{"compound": "ZrNi₃Zn₉", "space_group": "C2/m, #12", "method": "r2SCAN", "shear modulus [GPa]": 65, "Young's modulus [GPa]": 166}
{"compound": "ordered Hf₀.₅Ti₀.₅C", "space_group": "R3̄m, #166", "method": "r²SCAN+rVV10", "shear modulus [GPa]": 192, "Young's modulus [GPa]": 460}
{"compound": "K₄OsO₅", "space_group": "C2, #5", "method": "r2SCAN", "shear modulus [GPa]": 16, "Young's modulus [GPa]": 41}
{"compound": "Cs₂BiHgBr₆", "space_group": "Fm3̄m, #225", "method": "r²SCAN+rVV10", "shear modulus [GPa]": 7, "Young's modulus [GPa]": 20}
{"compound": "HfZr₂N₄", "space_group": "Cmcm, #63", "method": "r2SCAN", "shear modulus [GPa]": 119, "Young's modulus [GPa]": 305}
{"compound": "ScZr₆N₈", "space_group": "Fm3̄m, #225", "method": "r2SCAN", "shear modulus [GPa]": 170, "Young's modulus [GPa]": 412}
{"compound": "BaPd₂Ga", "space_group": "Pmmn, #59", "method": "r²SCAN+rVV10", "shear modulus [GPa]": 20, "Young's modulus [GPa]": 54}
{"compound": "Y₂AlTe", "space_group": "Cmcm, #63", "method": "r²SCAN+rVV10", "shear modulus [GPa]": 41, "Young's modulus [GPa]": 101}
{"compound": "AgZn₂GaS₄", "space_group": "I4̄2m, #121", "method": "r2SCAN", "shear modulus [GPa]": 28, "Young's modulus [GPa]": 75}
{"compound": "NaHg₇", "space_group": "Fm3̄m, #225", "method": "r2SCAN", "shear modulus [GPa]": 4, "Young's modulus [GPa]": 11}
{"compound": "AgS₂", "space_group": "Pa3̄, #205", "method": "r2SCAN", "shear modulus [GPa]": 21, "Young's modulus [GPa]": 57}
{"compound": "MnNi₄", "space_group": "I4/m, #87", "method": "r2SCAN", "shear modulus [GPa]": 90, "Young's modulus [GPa]": 234, "measured": "MnNi4 (alloy, Fm-3m): Young's modulus 191 GPa (nanoindentation)"}
{"compound": "Rb₂Li₂GeO₄", "space_group": "P1̄, #2", "method": "r2SCAN", "shear modulus [GPa]": 24, "Young's modulus [GPa]": 62}
{"compound": "Ca₂FeIrO₆", "space_group": "P2₁/c, #14", "method": "r2SCAN", "shear modulus [GPa]": 78, "Young's modulus [GPa]": 203}
{"compound": "brezinaite (Cr₃S₄)", "space_group": "C2/m, #12", "method": "r2SCAN", "shear modulus [GPa]": 45, "Young's modulus [GPa]": 112}
{"compound": "Ti₂Cr₃Si", "space_group": "P6₃/mmc, #194", "method": "r2SCAN", "shear modulus [GPa]": 74, "Young's modulus [GPa]": 197}
{"compound": "SrCuScTe₃", "space_group": "Cmcm, #63", "method": "r²SCAN+rVV10", "shear modulus [GPa]": 22, "Young's modulus [GPa]": 58}
{"compound": "Zn₃BeS₄", "space_group": "R3m, #160", "method": "r2SCAN", "shear modulus [GPa]": 40, "Young's modulus [GPa]": 102}
{"compound": "Hf₂Sn", "space_group": "Pnma, #62", "method": "r2SCAN", "shear modulus [GPa]": 57, "Young's modulus [GPa]": 148}
{"compound": "ordered CdTe₀.₂₅S₀.₇₅", "space_group": "Pmn2₁, #31", "method": "r²SCAN+rVV10", "shear modulus [GPa]": 15, "Young's modulus [GPa]": 41}
{"compound": "Cs2HfS3", "space_group": "Cmcm", "method": "r²SCAN+rVV10", "shear modulus [GPa]": 12, "Young's modulus [GPa]": 33}
{"compound": "Li₄RhH₄", "space_group": "I4/m, #87", "method": "r2SCAN", "shear modulus [GPa]": 29, "Young's modulus [GPa]": 71}
{"compound": "BiInS₂", "space_group": "P2₁/m, #11", "method": "r2SCAN", "shear modulus [GPa]": 15, "Young's modulus [GPa]": 41}
{"compound": "B₂S₂O₉", "space_group": "C2, #5", "method": "r²SCAN+rVV10", "shear modulus [GPa]": 42, "Young's modulus [GPa]": 94}